Calculated properties

According to GLLB-SC, SiGe5 in I-4m2 has a computed bandgap of 0.70 eV. At the DFT-PBEsol level, a Nb atom occupying a W lattice site (next to 8 Al and 4 Cu) in W2NiCuAl4 in P4/mmm (x_Nb = 25%) shows a length of lattice vector a of 3.853 Å, a lattice parameter c of 7.576 Å, a mean dopant–neighbour distance over the 12 closest atoms of 2.745 Å and a lattice volume change on a per-atom basis of 1.266 %. According to TPSS, a neutral Zr-on-W antisite defect in C15 ZrW2 (supercell size: 24 atoms, chemical potential limit: W-rich) (remark: doubtful: it includes the strain energy of another functional's geometry) has an E_form of 1.30 eV. At the DFT-PBEsol level, the Ag3O4(010) surface in P21/c (slab thickness = 9.2 Å) shows a ⟨d_NN⟩ of 2.000 Å, a slab thickness between the outermost nuclei of 7.829 Å and a shortest interatomic distance of 1.974 Å. According to PET-OMat-S (machine-learned potential), HgSnN2 in P3m1 has a stiffness matrix element C44 of 29.99 GPa, a ν_H of 0.344, a longitudinal acoustic velocity (polycrystalline average) of 4.099 km/s, a shear sound speed (polycrystalline) of 2.000 km/s and a Debye characteristic temperature from elastic data of 260.3 K. At the DFT-PBE level, Pt2GeSi in Pmn21 (remark: doubtful: it includes the strain energy of another functional's geometry) shows a heat of formation of -0.51 eV/atom. At the revPBE level, the NbAs2(100) surface in C2/m (slab thickness = 8.1 Å) (remark: doubtful: it includes the strain energy of another functional's geometry) shows a specific surface energy of 1.28 J/m2. At the r2SCAN+rVV10 level, a F atom occupying a B lattice site (site 2 of 2) in ThCr2B6 in Immm (x_F = 8.33%) shows an electronic DOS in a window of about ±0.4 eV centered on the Fermi energy of 0.422 states/eV per atom. According to DFT-PBE, the wurtzite GaN(10-10) surface in P63mc (slab thickness = 11.2 Å) has an electron affinity χ of 4.21 eV. In the lab, it shows an electron affinity of 4.06 eV ((10-10) face, scanning tunnelling spectroscopy in vacuum). At the DFT-PBEsol level, the NbVO5(010) surface in Cm (slab thickness = 3.7 Å) shows an electron affinity χ of 4.63 eV. At the MEAM (force field) level, the PdNi2(10-10) surface in P-3m1 (slab thickness = 4.6 Å) shows a specific surface energy of 1.70 J/m2. According to PBE0@PBE, Hg substituting for Cd in CdGa2GeN4 in I-4 (under +1.5% of biaxial strain in the (001) plane, 1 in 4) has a computed widest DOS gap near the Fermi level E_F of 2.514 eV and a computed gap between the highest occupied and lowest unoccupied levels of 2.514 eV. According to DFT-r2SCAN, SiGe2N4 in I-42d has a length of lattice vector a of 6.728 Å and a lattice parameter c of 6.610 Å. According to HSE06@PBE, a nanosheet of monoclinic InSe (2L) has an electron affinity χ of 3.73 eV. As measured, InSe (layered, R3m) has an electron affinity of 4.45 eV (few layers). At the DFT-PBE level, the anatase TiO2(110) surface in I41/amd (slab thickness = 4.0 Å) shows an electron affinity χ of 4.20 eV. When TiO2 (anatase, I41/amd) is measured, the electron affinity is 3.9 eV. At the DFT-r2SCAN level, the (11-20) surface of HfNbCN in R3m (7.9 Å film) shows an electronic DOS in a window of about ±0.2 eV centered on the Fermi energy of 0.368 states/eV per atom. According to optB88-vdW, a nanosheet of ScNbS4 in P2/m (3L) has an E_vac − E_F of 6.20 eV. According to DFT-PBEsol, CV2 in P-3m1 has an electronic DOS in a window of about ±0.2 eV centered on the Fermi energy of 0.547 states/eV per atom and an average Fermi velocity of 2.210 10⁵ m/s. According to DFT-HSE06, the ordered Hg0.5Zn0.5Te(11-20) surface in R3m (slab thickness = 4.4 Å) has a computed smallest direct gap of 2.493 eV. According to PET-OMAD-S (machine-learned potential), Ga2AlAs3 in Cmc21 has a Debye characteristic temperature from elastic data of 322.1 K. At the PBE+D3(BJ) level, a neutral Li interstitial in SeS2 in C2 (24-atom cell) shows a computed gap between the highest occupied and lowest unoccupied levels of 0.141 eV. According to PET-MAD-S 1.6 (machine-learned potential), a neutral Hf-on-Ti antisite (site 1 of 2) in HfTi3N4 in Cmmm (32-atom cell, from the pure elements) has an E_form of 0.16 eV. At the DFT-PBE level, the Li3InGa(11-20) surface in R3m (slab thickness = 11.5 Å) shows a ⟨d_NN⟩ of 2.750 Å, a slab thickness between the outermost nuclei of 9.966 Å and a shortest interatomic distance of 2.694 Å. According to DFT-r2SCAN, Hf2GeSiO8 in C2/m has a conduction-band effective mass of 0.43 mₑ. At the rVV10 level, FeOCl in Pmmn (remark: not the ground state) shows a length of lattice vector a of 3.319 Å, a unit-cell parameter b of 3.725 Å, a lattice parameter c of 7.797 Å, a crystal density of 3.697 g/cm3, a ⟨d_NN⟩ of 2.059 Å and a mean interlayer spacing ⟨d⟩ of 7.797 Å. Measurements on it find a = 3.302, b = 3.78, c = 7.917 Å (diffraction, on the paper's own axes) and a density of 3.606 g/cm³ (single crystal, X-ray density). According to DFT-PBE, ordered In0.25Al0.75P in Cm has a hole effective mass (harmonic mean over directions) of 0.385 mₑ and a maximum zone-centre phonon frequency ω_max of the modelled cell of 422.0 cm⁻¹. According to DFT (LDA), Ni2GeSi in P21 has a volume per atom of 11.6 A^3/atom. According to DFT-PBE, HfTiSbP in P63mc has a lowest zone-centre optic mode frequency (negative when imaginary) of 78.18 cm⁻¹. At the PW91 level, the neutral I vacancy in LiPbOI in C2/m (24-atom supercell, referenced to the pure elements) shows an E_form of 3.28 eV. According to DFT-r2SCAN, the neutral Mg vacancy in MgZn2O3 in P63mc (calculated in a cell of 48 atoms) has a total magnetic moment per cell of 1.914 Bohr magnetons and a maximum atom-resolved spin moment of 0.426 Bohr magnetons. According to PET-MAD-S 1.6 (machine-learned potential), the cubic YSn3(111) surface (slab thickness = 5.4 Å) has a specific surface energy of 0.56 J/m2. At the DFT-PBEsol level, the AuIn4(100) surface in C2/m (slab thickness = 9.1 Å) shows an electronic DOS in a window of about ±0.2 eV centered on the Fermi energy of 0.318 states/eV per atom.